First-principles data

Formula & Symmetry & System & Method & Result \\
\hline
Li2AuSn & F-43m & - & PBEsol & superconducting coherence length in the clean limit 5814 nm; λ⟨ω²⟩ 157 meV²; clean-limit London penetration depth 35 nm; electron-phonon-coupling-weighted log-average phonon energy 10.6 meV \\
Rb2HfF6 & P-3m1 & pH: 7 & a Pourbaix diagram (r2SCAN, with tabulated energies of ions and oxides) & energy above the Pourbaix hull at pH = 7 and E = 1.23 V 0.26 eV/atom; fraction of non-O, non-H atoms dissolved or released as gas at pH 7 and 1.23 V 89 %; volume ratio of oxygen-containing solid products to the parent phase at pH 7 and 1.23 V 0.2 \\
AgScTe2 & P3m1 & - & r2SCAN & m_e* 0.70 m_e \\
SrScTl₂ & Fm-3m, no. 225 & - & r2SCAN & E_f -0.32 eV/atom \\